| formula | symmetry | case | theory | result | experimental value |
|---|---|---|---|---|---|
| Ti3Sn | Pm-3m, No. 221 | +1.12% shear deformation between [110] and [001] | LDA | electronic DOS in a window of about ±0.2 eV centered on the Fermi energy 1.470 states/eV per atom; strain energy E_s 0.613 meV atom⁻¹; shear stress 1.035 GPa | - |
| α-tungsten monoboride | - | uniaxial strain ε = +4.5% along [100] | AM05 | calculated electronic band gap 0.00 eV | unstrained WB (I41/amd): band gap = 0 eV (a metal, no gap) |
| Sr2Au3ZnGa4 | P-4m2, No. 115 | - | PET-OMat-S (machine-learned potential) | E_f -0.54 eV/atom | - |
| Sc4Rh8Zn2AlGa | I4/mmm, No. 139 | - | OFR2 | electronic DOS in a window of about ±0.4 eV centered on the Fermi energy 0.320 states/eV per atom | - |